First-principles data

crystal  space group  case  theory  cell volume per atom [Å³ per atom]  expt.
Cs3Ge9Si14  Pm-3  -  r2SCAN  22.7  -
HfCo5  F-43m  -  r2SCAN  12.5  -
PbSnI6  P-3m1  -  r2SCAN+rVV10  45.7  -
Zn12As7Te2  C2/m  -  r2SCAN  21.9  -
CdBON  R-3c  -  r2SCAN  10.8  -
BaCa7Ta16O48  Cm  NM calculation  r2SCANh  13.1  -
TaRe3N6  P63/mcm  -  r2SCAN  11.0  -
Ni5Zn3B2  P4/mbm  -  r2SCAN  10.3  -
TaRh2B2  P31  -  r2SCAN  12.2  -
Fe2Ti3O8  P43212  -  r2SCAN+U  11.7  -
ReOs3Ir3  Pbcm  -  r2SCAN  14.1  -
RbKBa5Nb8O26  P4/mmm  -  r2SCAN  15.7  -
Mg12Zn3TcTe16  I-43m  -  r2SCANh  32.8  -
Co4SbTe7  P3m1  -  r2SCAN+rVV10  22.2  -
Hf3C2Sb2  P-3m1  -  r2SCAN  19.5  -
CoNi3Pt2  P-1  -  r2SCAN  12.5  -
MoO3  P31c  -  r2SCAN+U  12.5  MoO3 (Pnma): volume 12.69 Å³/atom (diffraction)
TaW3  Immm  -  r2SCAN  16.3  -
Mg2HfTi2CN4  R-3m  -  r2SCAN  10.4  -
La2OS  R-3m  -  r2SCAN  21.1  -
UWC2  Pnma  -  r2SCAN  12.7  -
SnSi2P3  P4/m  -  r2SCAN  30.3  -
RaHo2Th(OH)12  P-6  -  r2SCAN  9.7  -
Ag16Be8Ge7TeO32  C2  -  HSE06  11.9  -